Calculations on EuTiO3 (space group I4/mcm) with DFT (r2SCAN) yield a total magnetic moment per atom of 1.39 μ_B/atom. In the lab, it shows a saturation moment per atom of 1.346 μB (perovskite, slightly tetragonal at low temperature, powder, SQUID magnetometry).

With DFT (r2SCAN), we obtain for orthorhombic Ta3Mn3Sb2 (space group Pmm2) a total magnetic moment per atom of 0.95 μ_B/atom.

Calculations on a slab model of the (11-20) surface of PtCu (approx. thickness: 10 Å, orientation: {110} (parent cubic basis), substitution: Co for outermost Cu) with AM05 yield a total magnetic moment per atom of 0.36 μ_B/atom.

Calculations on tetragonal CoAu (space group P4/mmm) with DFT (PBEsol) yield a total magnetic moment per atom of 0.88 μ_B/atom.

Calculations on fcc nickel with DFT (LDA) yield a total magnetic moment per atom of 0.60 μ_B/atom. As measured, it has a saturation moment per atom of 0.616 μB (fcc, ground state, T = 0).

With vdW-DF-cx, we obtain for tetragonal CoCuAl2 (space group P4/mmm) a total magnetic moment per atom of 0.09 μ_B/atom.

With DFT (PBEsol), we obtain for a (001)-oriented surface of FeSi-type manganese monosilicide (6.8 Å thick film) a total magnetic moment per atom of 0.86 μ_B/atom.

Calculations on a slab model of the (100) surface of RuCoGeSi (ca. 14 Å thick, in the ordered crystal's own setting, outermost Ge sites occupied by Pb) with DFT (PBE) yield a total magnetic moment per atom of 0.08 μ_B/atom.

Calculations on a slab model of the (001) surface of cobalt (thickness t ≈ 10 Å) with rVV10 yield a total magnetic moment per atom of 1.67 μ_B/atom.

With BLYP, we obtain for rock-salt chromium monotelluride a total magnetic moment per atom of 2.00 μ_B/atom. Experimentally, CrTe (P63/mmc) has a saturation moment per atom of 1.25 μB.

With WC, we obtain for the (010) surface of LiCoF4 (space group P21/c) (4.8 Å film) (remark: not the ground state) a total magnetic moment per atom of 0.67 μ_B/atom.

With DFT (PBE), we obtain for the (110) surface of CoPt2Ni (space group Pmmm) (6.5 Å film) a total magnetic moment per atom of 0.93 μ_B/atom.

With DFT (PBE), we obtain for Fe2CoNi (space group P4/mmm) a total magnetic moment per atom of 1.83 μ_B/atom.

With optB86b-vdW, we obtain for CoFe (space group Cmmm) a total magnetic moment per atom of 2.14 μ_B/atom. Measurements on CoFe (CuZn type, Pm-3m) find a saturation moment per atom of 2.35 μB (0 K, ordered state).

With r2SCAN+rVV10, we obtain for MoPtS3Se (space group Pm) a total magnetic moment per atom of 0.01 μ_B/atom.

With DFT (PBEsol), we obtain for hexagonal EuAu5 (space group P6/mmm) a total magnetic moment per atom of 1.16 μ_B/atom. Measurements on it find a net moment of 1.17 μB/atom (at 2 K, by magnetisation measurements, on a single crystal).

Calculations on the (111) surface of L12 Ni3Fe (space group Pm-3m) (10.2 Å film) with DFT (LDA) yield a total magnetic moment per atom of 1.22 μ_B/atom.

Calculations on a sheet of W2MoReSe4S4 with DFT (PBE) yield a total magnetic moment per atom of 0.05 μ_B/atom.

With DFT (PBE), we obtain for the (110) surface of Co2PtPd (space group Pmmm) (6.5 Å film) a total magnetic moment per atom of 1.20 μ_B/atom.

With DFT (r2SCAN), we obtain for a (100)-oriented surface of monoclinic Co2AgCu4 (space group C2/m) (15.8 Å thick film) a total magnetic moment per atom of 0.54 μ_B/atom.

Calculations on a (0001)-oriented surface of hexagonal vanadium disilicide (8.5 Å thick film) with DFT (LDA) yield a total magnetic moment per atom of 0.14 μ_B/atom.

With revPBE, we obtain for hexagonal diiron arsenide (space group P-62m) a total magnetic moment per atom of 1.05 μ_B/atom.

Calculations on a (110)-oriented surface of orthorhombic Ru2CoNi (space group Pmmm) (6.3 Å thick film) with r2SCAN+rVV10 (remark: doubtful) yield a total magnetic moment per atom of 0.40 μ_B/atom.

With DFT (PBEsol), we obtain for the (110) surface of CoNi3B2 (space group Fmm2) (3.6 Å film) a total magnetic moment per atom of 0.24 μ_B/atom.

With r2SCAN+rVV10, we obtain for a (100)-oriented surface of rutile vanadium dioxide (space group P42/mnm) (4.5 Å thick film) a total magnetic moment per atom of 0.33 μ_B/atom.

With PW91, we obtain for Na2CeYSe4 (space group C2/m) a total magnetic moment per atom of 0.12 μ_B/atom.

With DFT (PBE), we obtain for tetragonal MoWP2O10 (space group P4mm) (remark: doubtful: the run may have ended in a false, metastable or unconverged electronic or spin state) a total magnetic moment per atom of 0.00 μ_B/atom.

Calculations on a (110) film of NiFe (about 9 Å thick ({100} on the underlying cubic axes), with Ru for the outermost Fe) with PW91 yield a total magnetic moment per atom of 1.45 μ_B/atom.

Calculations on a (110)-oriented surface of orthorhombic TiMnZnPb (space group Pmm2) (9.4 Å thick film) with DFT (PBEsol) (remark: doubtful) yield a total magnetic moment per atom of 0.59 μ_B/atom.

With WC, we obtain for the (0001) surface of hexagonal Gd2O3 (space group P-3m1) (11.9 Å film) a total magnetic moment per atom of 2.80 μ_B/atom.

With DFT (PBE), we obtain for HfVS4 (space group P2/m) a total magnetic moment per atom of 0.17 μ_B/atom.

With DFT (PBE), we obtain for a (110)-oriented surface of monoclinic NaCr2S4 (space group P2/m) (6.0 Å thick film) a total magnetic moment per atom of 0.71 μ_B/atom.